First-principles data

PET-OMAD-S (machine-learned potential) run on ordered Sn0.5Si0.5O2 in #65, +1.6% biaxial strain parallel to (001) (remark: without LO-TO splitting) finished: highest zone-center phonon frequency = 791 cm-1
DFT-LDA run on SnPbHf2O6 in #38 (remark: without LO-TO splitting) finished: highest zone-center phonon frequency = 774 cm-1
MACE-MPA-0 (machine-learned potential) run on HfZrMoN3 in I4mm (remark: without LO-TO splitting) finished: highest zone-center phonon frequency = 484 cm-1
MACE-MPA-0 (machine-learned potential) run on RhPtNi3Al10 in #6 (remark: without LO-TO splitting) finished: highest zone-center phonon frequency = 382 cm-1
PET-MAD-S 1.6 (machine-learned potential) run on LuBiTa2Se8 in #8 (remark: without LO-TO splitting) finished: highest zone-center phonon frequency = 298 cm-1
revPBE run on ordered GaTe0.5Se0.5, ultrathin sheet, both in-plane lattice constants changed by +1% (remark: without LO-TO splitting) finished: highest zone-center phonon frequency = 269 cm-1
DFT-LDA run on molybdenum(IV) sulfide, ultrathin sheet (remark: without LO-TO splitting) finished: highest zone-center phonon frequency = 478 cm-1
DFT (PBEsol) run on α-trilithium nitride, ε_biax = +3% in the (10-10) plane, all other strains zero (remark: without LO-TO splitting) finished: highest zone-center phonon frequency = 609 cm-1
PET-MAD-S 1.6 (machine-learned potential) run on ZrBeSi in P63/mmc (remark: without LO-TO splitting) finished: highest zone-center phonon frequency = 692 cm-1
SevenNet-0 (machine-learned potential) run on copper indium disulfide in #194 (remark: without LO-TO splitting) finished: highest zone-center phonon frequency = 406 cm-1; vs measured: CuInS2 (I-42d): highest zone-centre phonon 328 cm⁻¹ (infrared spectroscopy)
DFT (PBE) run on ordered Ga0.5In0.5P0.5Sb0.5 in #25, -2% biaxial strain parallel to (001) (remark: without LO-TO splitting) finished: highest zone-center phonon frequency = 298 cm-1
MACE-MPA-0 (machine-learned potential) run on ordered PbZr0.5Ti0.5O3 in #123 (remark: without LO-TO splitting) finished: highest zone-center phonon frequency = 716 cm-1